First-principles data

Experiment gives SiO2 (phase not stated) a formation enthalpy of -910.7 kJ/mol (298 K). SiO2 (P6222) was studied in DFT (PBEsol), where its formation energy from the elements equals -2.87 eV atom⁻¹.
tetragonal barium lead titanium oxide BaPbTi2O6 (P4/mmm) was studied in MACE-MPA-0 (machine-learned potential), where its formation energy from the elements equals -2.83 eV atom⁻¹.
Within SevenNet-0 (machine-learned potential), hexagonal ordered CdSe0.5S0.5 (P63mc) is found to have a formation energy from the elements of -0.63 eV atom⁻¹.
Within optB86b-vdW, Ti3Co3PbSi2 (P-62m) is found to have a formation energy from the elements of -0.48 eV atom⁻¹.
CoAgGe2 (Pmn21) was studied in DFT (PBE), where its formation energy from the elements equals 0.07 eV atom⁻¹.
Within DFT (PBEsol), hexagonal intermetallic SrSn2 (P6/mmm) is found to have a formation energy from the elements of -0.47 eV atom⁻¹.
Within DFT (PBE), hexagonal nickel palladium germanide NiPdGe (P-62m) is found to have a formation energy from the elements of -0.42 eV atom⁻¹.
tetragonal strontium aluminum hafnium oxide SrAl2HfO6 (I-42m) was studied in BLYP (remark: doubtful: it includes the strain energy of another functional's geometry), where its formation energy from the elements equals -3.09 eV atom⁻¹.
hexagonal AsB3N2 (P63/mmc) was studied in MACE-MPA-0 (machine-learned potential) (remark: doubtful: it includes the strain energy of another functional's geometry), where its formation energy from the elements equals 0.41 eV atom⁻¹.
Within DFT (PBE), trigonal AlGaNP (P3m1) is found to have a formation energy from the elements of -0.42 eV atom⁻¹.
Within DFT-LDA, trigonal AsB3NP (P3m1) is found to have a formation energy from the elements of -0.23 eV atom⁻¹.
Experimentally, LaPO4 (P21/c) has a formation enthalpy of -1994 kJ/mol (powder, 298 K, oxide melt solution calorimetry). tetragonal lanthanum phosphate (I41/amd) was studied in r2SCAN meta-GGA (remark: doubtful: it includes the strain energy of another functional's geometry), where its formation energy from the elements equals -3.32 eV atom⁻¹.
Within DFT (PBEsol), orthorhombic manganese cobalt nitride Mn2Co2N (Cmmm) is found to have a formation energy from the elements of -0.18 eV atom⁻¹.
Within PBE+U, NaMnGe3O8 (P-1) is found to have a formation energy from the elements of -2.05 eV atom⁻¹.
trigonal AsGa4N3 (P3m1) was studied in PW91 (remark: doubtful: it includes the strain energy of another functional's geometry), where its formation energy from the elements equals -0.16 eV atom⁻¹.
Within MACE-MPA-0 (machine-learned potential), CoCu2Al (P4/mmm) is found to have a formation energy from the elements of -0.01 eV atom⁻¹.